Crystal; Symmetry; Case; Method; Result; experiment
NaCuMo2N4; #166; -; r2SCAN+rVV10; "shear modulus G 65 GPa; Young's modulus E 176 GPa"; -
CaLa2CeN4; #12; temperature: 300; r²SCAN; c-axis κ_lat at 300 K from first-principles Boltzmann transport (r²SCAN) 2.00 W m-1 K-1; -
Zn3InPSe3; #160; temperature: 300; Boltzmann equation in r2SCAN+rVV10; "average lattice thermal conductivity at 300 K (r2SCAN+rVV10) 13.6 W m-1 K-1; r2SCAN BTE phonon thermal conductivity κ_ph in the direction of poorest heat conduction at 300 K 11.73 W m-1 K-1; κ_ph anisotropy ratio (max/min, 300 K, r2SCAN-BTE) 1.24; average relative linewidth ⟨Γ/ω⟩ at 300 K from the r2SCAN phonon Boltzmann equation 0.91 %; Wigner coherence term as a fraction of the total lattice thermal conductivity at 300 K (r2SCAN, Boltzmann transport) 1.48 %"; -
SrY2Te4; P2/m; -; r2SCAN+rVV10; "calculated density 5.06 g/cm3; decomposition energy ΔE_d (compound minus competing phases) 17 meV per atom; cohesive energy 4.72 eV atom⁻¹"; -
Na3AgAu2Se3; C2/m; -; r2SCANh; "electronic contribution to the dielectric constant 4.69; frequency of the lowest Γ-point optical mode 10 cm^-1; ω_max(Γ) with LO–TO splitting 257 cm^-1"; -
TiSi2N4; P63/mmc; -; HSE06; calculated band gap 2.72 eV; -
Ga6TeSe4S4; #59; -; HSE06+D3; "calculated minimum direct band gap 1.59 eV; calculated SOC-corrected band gap 1.41 eV; calculated density 4.59 g/cm3; decomposition energy ΔE_d (compound minus competing phases) 64 meV per atom"; -
MgHgSe2; I-42d; -; r²SCAN; calculated band gap 1.21 eV; -
Ga(IO3)3; #173; -; HSE06+D3; formation enthalpy -0.56 eV atom⁻¹; -
TcBr3; #59; -; r2SCAN+rVV10 with independent particles and HSE06's gap; "independent-particle electronic dielectric constant 6.43; theoretical maximum solar cell efficiency for a film 30 nm thick 12.8 %; α at λ = 589 nm 5.19 per μm"; -
FeNi; #141; -; phonons alone in PBEsol, with the spins held in order, at 300 K; "electron-phonon resistivity ρ_e-ph at T = 300 K 2.89 micro-ohm cm; mean free path of conduction electrons at 300 K limited by lattice vibrations alone 51.1 nm"; FeNi (Fm-3m): resistivity 45 μΩ cm (nominal composition, typical value)
LiYF4; P4/nbm; -; an optimally tuned hybrid (PBE-based, with a spin-orbit correction); calculated optimally tuned hybrid-functional separation between the lowest direct gap and the fundamental gap 0.00 eV; -
In3O3(BO3); #176; -; r²SCAN; formation enthalpy -1.96 eV atom⁻¹; -
Zn3(PO4)2; #5; -; HSE06; V/N 13.4 Å³ per atom; Zn3(PO4)2 (C2/c): volume 12.80 Å³/atom (diffraction)
TaMn; #221; -; GGA-PBEsol; "calculated density 14.14 g/cm3; decomposition energy ΔE_d (compound minus competing phases) -46 meV per atom; DOS at the Fermi level 0.25 per eV per atom"; -
ordered Cs2Ga0.5Al0.5Bi2; #62; -; DD-r2SCANH with spin-orbit coupling; calculated band gap 1.47 eV; -
NiCu3Zn2; #47; -; r²SCAN; V/N 11.8 Å³ per atom; -
Zr2CI2; #164; -; r²SCAN; net magnetic moment μ 0.00 μB/atom; -
cubic CsFeO2; -; -; r2SCAN+U; V/N 19.4 Å³ per atom; -
CaOs2O6; #162; -; r²SCAN; frequency of the lowest Γ-point optical mode 131 cm^-1; -
ordered CdSe0.75S0.25 (210); #31; -; r²SCAN; E_surf 0.35 J/m^2; -
Be2Ge3O8; #31; temperature: 300; r²SCAN; "largest eigenvalue of κ_lat (r2SCAN, phonon BTE, T = 300 K) 27.78 W m-1 K-1; lattice contribution to the thermal conductivity at 300 K (directional average, single isotope per element, r2SCAN + BTE) 18.26 W m-1 K-1; four-phonon contribution to the total scattering rate of heat-carrying phonons at 300 K (BTE, r2SCAN) 5.0 %; r2SCAN BTE mean free path Λ_50 at 50% thermal conductivity accumulation at 300 K 49.8 nm; phononic thermal conductivity κ_ph parallel to the crystallographic a axis at 300 K from the BTE at the r2SCAN level 27.78 W m-1 K-1; κ_L along b at 300 K (r2SCAN, phonon BTE) 9.61 W m-1 K-1"; -
N2O3; #19; -; HSE06+D3; "calculated minimum direct band gap 2.93 eV; calculated density 1.67 g/cm3; decomposition energy ΔE_d (compound minus competing phases) 169 meV per atom"; N2O3 (solid): density 1.782 g/cm³ (78 K)
NaBi4Mg2O4F9; #36; -; HSE06; net magnetic moment μ 0.00 μB/atom; -
KCo2Sb2; I4/mmm; -; r²SCAN; V/N 24.2 Å³ per atom; -
SnTaS2; P63/mmc; (0001) surface; r2SCAN+rVV10; E_surf 0.58 J/m^2; -
Zr6MnCo12ZnAl6; #148; double counting: fixed, bands: r2scan, kelvin: 600; r2SCAN+DMFT at 600 K with a fixed double counting; resistivity change with the assumed scattering rate scaled by 0.1 49 %; -
Sn3TeSe2; #62; temperature: 600, bands: hse06, carriers: electrons, doping: 19; perturbation theory (r2SCAN); electronic dielectric constant supplied to AMSET 16.7; -
GeO; R3; -; r²SCAN; bulk modulus B_0 41 GPa; -
NiPt3P8; #148; temperature: 600, bands: hse06, doping: 21; Boltzmann transport at a constant relaxation time (r2SCAN's bands fitted to HSE06's, with spin-orbit coupling); "thermopower at 600 K for electron doping of 10²¹ cm⁻³ within the constant scattering time approximation -78 μV/K; electron conductivity effective mass at n = 10²¹ cm⁻³ and 600 K 0.65 m_e; n-type Fermi surface complexity factor N_v*K* (10²¹ cm⁻³, 600 K) 3.0; power factor S²σ at optimal electron doping at 600 K for a relaxation time of 10 fs 12.6 μW/(cm K²); doping-optimised n-type power factor along the most favourable axis at 600 K for a 10 fs scattering time 18.0 μW/(cm K²); thermoelectric power factor (PF) anisotropy ratio, best/worst axis, with electron doping optimized for the best axis (T = 600 K) 1.8"; -
Be2AsN3; #44; temperature: 300; Boltzmann equation in r2SCAN; "r2SCAN direction-averaged lattice thermal conductivity κ_L at 300 K 124.0 W m-1 K-1; r2SCAN BTE phonon thermal conductivity κ_ph in the direction of poorest heat conduction at 300 K 85.96 W m-1 K-1; κ_ph anisotropy ratio (max/min, 300 K, r2SCAN-BTE) 2.29; average relative linewidth ⟨Γ/ω⟩ at 300 K from the r2SCAN phonon Boltzmann equation 0.22 %; Wigner coherence term as a fraction of the total lattice thermal conductivity at 300 K (r2SCAN, Boltzmann transport) 0.10 %"; -
ordered ZnGe0.5Si0.5N2; #4; -; Boltzmann equation in r2SCAN; "Wigner coherence term as a fraction of the total lattice thermal conductivity at 300 K (r2SCAN, Boltzmann transport) 0.32 %; κ_ph anisotropy ratio (max/min, 300 K, r2SCAN-BTE) 1.21; r2SCAN BTE phonon thermal conductivity κ_ph in the direction of poorest heat conduction at 300 K 43.88 W m-1 K-1; average relative linewidth ⟨Γ/ω⟩ at 300 K from the r2SCAN phonon Boltzmann equation 0.66 %; r2SCAN direction-averaged lattice thermal conductivity κ_L at 300 K 47.7 W m-1 K-1"; -